Simulation summary

HSE06 gives In3AlP2Sb2 [Pmm2] a computed E_gap of 0.7 eV.

GW (G0W0@r²SCAN) gives KRbLaYTe3S [Pm] a computed E_gap of 2.6 eV.

HSE06 predicts that ordered Ga0.5Al0.5Sb [Pmn21] has a computed E_gap of 1.1 eV.

HSE06 gives NaYPoTe [R-3m] a computed E_gap of 1.6 eV.

TM predicts that ordered Hf0.75Zr0.25O2 [P-4m2] has a computed E_gap of 4.4 eV.

HSEsol gives TiNbRu3Ga [Amm2] (+1.5% uniaxial strain along [001]) a computed E_gap of 0.0 eV.

DD-r²SCANH gives MgHgZn2Se4 [I-42m] a computed E_gap of 2.3 eV.

r²SCAN+rVV10 gives LiRh2Ge [Fm-3m] a computed E_gap of 0.0 eV.

DD-PBE0 gives beta-HgI2 (at 1 GPa) a computed E_gap of 3.1 eV. Experimentally, HgI2 (β, Cmc21) at ambient pressure has a band gap of 2.39 eV.

HSE12 predicts that Mg2CdNd [Fm-3m] has a computed E_gap of 0.0 eV.

HSE06 gives HgAlSe [P-6m2] a computed E_gap of 0.3 eV.

r2SCAN predicts that Ta3C2 [R-3m] has a computed E_gap of 0.0 eV.

DD-RSH-CAM predicts that ScI3 [R-3] (+1.5% biaxial strain in the (0001) plane) has a computed E_gap of 4.0 eV.

HSE06 predicts that Nb2Cu [P4/nmm] has a computed E_gap of 0.0 eV.

DD-r²SCANH predicts that CaTlInBr4 [Cm] has a computed E_gap of 4.8 eV.

r²SCAN+D3(BJ) predicts that In6Te5S [Cm] has a computed E_gap of 0.7 eV.

GW (G0W0@r²SCAN) gives Ca2Y4SO7 [R3m] a computed E_gap of 5.5 eV.

HISS gives IrGaGe [F-43m] a computed E_gap of 0.0 eV.

HSE06 gives alpha-WP2 (-1.5% uniaxial strain along [100]) a computed E_gap of 0.0 eV. Experiment gives unstrained WP2 (Cmc21) a band gap of 0 eV (a metal, no gap).

HSE06 gives YAg2Al [P63/mmc] a computed E_gap of 0.0 eV.

LDA predicts that ScAuCo4 [F-43m] has a computed E_gap of 0.0 eV.

PBEsol predicts that fluorite-type PtAl2 [Fm-3m] (+1.2% uniaxial strain along [111]) has a computed E_gap of 0.0 eV. In the lab, unstrained PtAl2 (Fm-3m) shows a band gap of 0 eV (a metal, no gap).

r²SCAN+D3(BJ)+SOC gives Cd3HgSb4As4 [R3m] (+4.5% biaxial strain in the (0001) plane, other dimensions held) a computed E_gap of 0.0 eV.

rev-vdW-DF2 predicts that Ba4AsSe2I [P2/m] has a computed E_gap of 0.5 eV.

BLYP gives KNaZn2P2 [P-3m1] a computed E_gap of 1.0 eV.

DD-r²SCANH predicts that ordered Mg0.6Zn0.4O [C2/m] has a computed E_gap of 5.9 eV.

HSE06 gives ZrGa2Al3 [P-4m2] a computed E_gap of 0.0 eV.

HSE06 gives PbGe3O8 [P2/m] (on the lattice of SnGe3O8) a computed E_gap of 2.5 eV.

LDA predicts that Ti6GeSi2 [P-62m] has a computed E_gap of 0.0 eV.

vdW-DF predicts that SrLaPd2Sb2 [P-3m1] has a computed E_gap of 0.0 eV.

GLLB-SC gives LiCuInAlTe4 [I-4] a computed E_gap of 2.3 eV.

r²SCAN+D3(BJ) gives ZrAuAl [Amm2] a computed E_gap of 0.0 eV.